Simulation summary

optB88-vdW run on ordered W0.4Mo0.6SSe (Cm), neutral Se antisite on the Mo site (SeMo) (next to 1 S and 5 Se), 30-atom cell, from the pure elements (remark: doubtful: it includes the strain energy of another functional's geometry) finished: ΔEf = 5.50 eV
DFT-PBEsol run on InS (Pnnm) finished: calculated widest DOS gap near the Fermi level EF = 0.807 eV, calculated highest occupied to lowest unoccupied eigenvalue gap = 0.807 eV [experiment: band gap 1.9 eV (single crystal, 300 K, optical measurements)]
v2-sregTM run on LaAcS4 (Cm), (010) surface, 10.3 Å film finished: electron affinity = 2.75 eV
optPBE-vdW run on Ga2Ca3Ge4 (C2/m), In-for-Ge substitution (InGe) (next to 1 Ga and 2 Ge), 1 in 12 finished: density of electronic states g(E) within roughly 0.4 eV on either side of the Fermi level = 0.238 states/eV per atom